We ran hybrid DFT (HSE06) on the rock-salt tin telluride(001) surface (6.3 Å film) and found that its calculated smallest direct gap is 0.819 eV. Experimentally, bulk SnTe (rock-salt, Fm-3m) has a band gap of 0.3 eV (0 K, direct).
When a 2D sheet of SnZnSe2 (R3m) (3 layers) is calculated with HSE03 (remark: doubtful: the gap is so narrow that the bands may be crossed or inverted), the calculated smallest direct gap is 0.474 eV.
When the ScCu3In2O6(010) surface (C2/m) (14.8 Å film) is calculated with DFT (LDA), the calculated smallest direct gap is 0.619 eV.
When the NaBaP(10-10) surface (P-62m) (13.6 Å film) is calculated with HSE06@PBE, the calculated smallest direct gap is 1.192 eV.
When the ordered Ge0.25Si0.75(11-20) surface (R3m) (5.8 Å film, hydrogen-capped) is calculated with PW91, the calculated smallest direct gap is 1.494 eV.
When a 2D sheet of ordered In0.5Ga0.5Se (P6_3mc) (1 layer) is calculated with DFT (LDA), the calculated smallest direct gap is 1.737 eV.
We ran PBE0@PBE on a (11-20)-oriented surface of magnesium germanium nitride (MgGeN2) (P3m1) (16.0 Å film) and found that its calculated smallest direct gap is 2.540 eV. Experimentally, MgGeN2 (Pna21) has a band gap of 4.28 eV (film, optical transmittance).
We ran PBE+D3(BJ) on a 2D sheet of ordered As2S1.5Se1.5 (Cm) (3 layers) and found that its calculated smallest direct gap is 0.640 eV.